Computed values

SnPt2S6 (tin platinum sulfide) (space group P-31m, #162), +2% biaxial strain in the (0001) plane; PBE+D3(BJ); mean atomic volume 20.4 A^3/atom
SrZrO3 (strontium zirconium oxide) (space group P4mm, #99); DFT-PBEsol; E_form -3.34 eV/atom [experiment: SrZrO3 (Pnma): formation enthalpy = -1778.2 kJ/mol (298 K)]
Sr2Ta2O7 (strontium tantalum oxide) (space group Fd-3m, #227), on the lattice of Ca2Ta2O7; DFT-PBE; mean nearest-neighbour (NN) spacing 2.064 Å; average distance from the Sr site to its 2 nearest neighbors 2.280 Å
ScTaO4 (scandium tantalum oxide) (space group P-4m2, #115); DFT-PBE; E_form -3.10 eV/atom
NiAs-type NbS (space group P6_3/mmc, #194), +3% biaxial strain in the (0001) plane, other dimensions held; MS2; calculated energy gap 0.00 eV
CuAu-type In0.5Ga0.5As; DFT-PBEsol (remark: doubtful); GH 30.30 GPa; Hill-averaged Young's modulus 78.33 GPa; elastic stiffness coefficient c11 104.8 GPa; elastic stiffness coefficient c12 35.04 GPa; elastic stiffness coefficient c13 48.27 GPa; elastic stiffness coefficient c33 93.43 GPa
ordered SnS0.5Se0.5 (space group Amm2, #38), -2% biaxial strain in the (001) plane; DFT (LDA); mean atomic volume 22.9 A^3/atom
VAsCl (space group P3m1, #156), +3% biaxial strain in the (0001) plane; PBE+D3(BJ); mean atomic volume 18.1 A^3/atom
simple cubic Ge; DFT (r2SCAN); compression modulus 79 GPa [experiment: Ge (diamond cubic, Fd-3m): bulk modulus = 77 GPa]
NiCo3Si8 (nickel cobalt silicide) (space group R-3m, #166), at 4 GPa; DFT (r2SCAN); mean atomic volume 12.3 A^3/atom
In4NPAs2 (space group P-42m, #111), at 0.5 GPa; optB88-vdW (remark: doubtful); electronic DOS in a window of about ±0.2 eV centered on the Fermi energy 0.071 states/eV per atom
FeRhPtAl intermetallic (space group Pmmm, #47), at 4.5 GPa; RPBE; magnetic moment 0.94 μB/atom